First-principles data

rhombohedral ScAs3S6 [R-3, rhombohedral], (10-10) surface by r²SCAN+rVV10 (remark: perhaps lowered by a distortion) → γ_surf 0.18 J/m2
PaTaO5 [C2/c] by an independent-particle absorption spectrum (r²SCAN, shifted to HSE06's gap) → calculated absorption onset offset E_onset − Eg 0.34 eV, Δn(589 nm) 0.134, refractive index at 589 nm 2.16
monoclinic In2CuAgTe2Se2 [C2, monoclinic] by r²SCAN+rVV10 → V/N 28.6 Å³ per atom
monoclinic tristrontium aluminate [C2/c, monoclinic] by HSE06, of the electrons alone, at long wavelengths → Δn 0.005, refractive index (RI) 1.738 [observed: Sr3Al2O6 (Pa-3): refractive index = 1.728 (powder, at 589 nm, grain immersion)]